- BaCaHfSnO6 [F-43m, no. 216]: HSE calculated minimum direct energy gap 5.55 eV, calculated band gap in the presence of spin-orbit coupling 5.55 eV, calculated minimum direct band gap with spin-orbit coupling 5.55 eV
- BaAcTcN4 [P2_1/m, no. 11]: HSE calculated minimum direct energy gap 2.92 eV, calculated band gap in the presence of spin-orbit coupling 2.77 eV, calculated minimum direct band gap with spin-orbit coupling 2.90 eV
- CsBiGeO4 [P2_1/m, no. 11]: HSE calculated minimum direct energy gap 4.75 eV, calculated band gap in the presence of spin-orbit coupling 4.30 eV, calculated minimum direct band gap with spin-orbit coupling 4.34 eV
- LiInAs [P-3m1]: HSE calculated minimum direct energy gap 0.44 eV, calculated band gap in the presence of spin-orbit coupling 0.42 eV, calculated minimum direct band gap with spin-orbit coupling 0.42 eV
- RbIn(SeO4)2 [R-3, no. 148]: HSE calculated minimum direct energy gap 5.14 eV, calculated band gap in the presence of spin-orbit coupling 4.99 eV
- CaMg2MoN4 [Pmn21]: HSE calculated minimum direct energy gap 4.29 eV, calculated band gap in the presence of spin-orbit coupling 4.11 eV
- K3Th2NpN6 [C2/m]: HSE calculated minimum direct energy gap 2.17 eV, calculated band gap in the presence of spin-orbit coupling 1.85 eV, calculated minimum direct band gap with spin-orbit coupling 1.85 eV
- SiC6N4H8F6 [Cmmm]: r²SCAN+rVV10 calculated minimum direct energy gap 3.69 eV
- C20H8F6O6 [P-1]: HSE calculated minimum direct energy gap 4.82 eV, calculated band gap in the presence of spin-orbit coupling 4.69 eV
- Na3OsCl8 [C222]: HSE calculated minimum direct energy gap 0.74 eV
- Ga2Al2GeO8 [C2/m, no. 12]: HSE calculated minimum direct energy gap 5.14 eV, calculated band gap in the presence of spin-orbit coupling 5.13 eV
- Er2GeCl2 [P-3m1, no. 164]: HSE (remark: 4f levels left out) calculated minimum direct energy gap 0.94 eV
- CoP2 [P21/c]: r²SCAN calculated minimum direct energy gap 0.58 eV; vs lab value: band gap 0.34 eV (powder, temperature dependence of resistivity)
- Na3Pb2USe6 [C2/m]: r²SCAN+rVV10 calculated minimum direct energy gap 1.23 eV, calculated band gap in the presence of spin-orbit coupling 1.04 eV
- SrLaBr5 [P21/m]: HSE calculated minimum direct energy gap 4.09 eV, calculated band gap in the presence of spin-orbit coupling 4.00 eV
- Rb3Zn2MnF9 [P-3m1, no. 164]: HSE calculated minimum direct energy gap 4.90 eV